Calculated properties

r²SCAN run on Ca2Pb3O8 [C2/m], pressure: 10 GPa finished: lattice constant a = 11.17 angstrom, unit-cell parameter b = 6.486 angstrom, unit cell dimension c = 5.423 angstrom, calculated density = 7.547 g/cm3, average nearest-neighbor distance = 2.154 angstrom, shortest bond length from Ca to its first coordination sphere = 2.262 angstrom
r²SCAN run on SiO2 [I-42d], +3% strain applied along the [110] axis finished: lattice constant a = 5.037 angstrom, unit cell dimension c = 7.271 angstrom, calculated density = 2.164 g/cm3, average nearest-neighbor distance = 1.612 angstrom, shortest bond length from Si to its first coordination sphere = 1.612 angstrom, d_max from Si to its first coordination shell = 1.612 angstrom; vs observed: unstrained SiO2 (phase not stated): density 2.65 g/cm³ (crystalline); unstrained SiO2 (β-cristobalite, I-42d): a = 5.07, c = 7.17 Å
HSE06 run on KRhSe2 [R3m], -1.5% biaxial strain parallel to (0001) finished: lattice constant a = 3.762 angstrom, unit cell dimension c = 21.98 angstrom, calculated density = 5.545 g/cm3, average nearest-neighbor distance = 2.685 angstrom, shortest bond length from Se to its first coordination sphere = 2.500 angstrom, d_max from Se to its first coordination shell = 2.503 angstrom
r²SCAN run on ε-Mn4N, pressure: 6 GPa finished: lattice constant a = 3.916 angstrom, calculated density = 6.462 g/cm3, average nearest-neighbor distance = 2.120 angstrom, shortest bond length from Mn to its first coordination sphere = 1.958 angstrom, d_max from Mn to its first coordination shell = 2.769 angstrom, relative change in volume ΔV/V0 = -4.995 %; vs observed: Mn4N (Pm-3m) at ambient pressure: a = 3.865 Å (powder, X-ray diffraction), density 6.789 g/cm³ (X-ray density)
r²SCAN run on β-MoB2 [R-3m] finished: lattice constant a = 3.014 angstrom, unit cell dimension c = 20.86 angstrom, calculated density = 7.136 g/cm3, average nearest-neighbor distance = 1.934 angstrom; vs observed: a = 3.012, c = 20.94 Å (powder XRD), density 7.12 g/cm³ (rhomb)
r²SCAN run on MoNi2Si2 [P4/mbm] finished: lattice constant a = 6.733 angstrom, unit cell dimension c = 2.611 angstrom, calculated density = 7.563 g/cm3, average nearest-neighbor distance = 2.404 angstrom
r²SCAN run on CsKClI [R3m] finished: lattice constant a = 4.932 angstrom, unit cell dimension c = 24.77 angstrom, calculated density = 3.191 g/cm3, average nearest-neighbor distance = 3.395 angstrom, mean bond length at the Cl site for 6-fold coordination = 3.390 angstrom
r²SCAN run on ScSbO4 [Cmmm] finished: lattice constant a = 6.612 angstrom, unit-cell parameter b = 6.887 angstrom, unit cell dimension c = 3.138 angstrom, calculated density = 5.362 g/cm3, average nearest-neighbor distance = 1.996 angstrom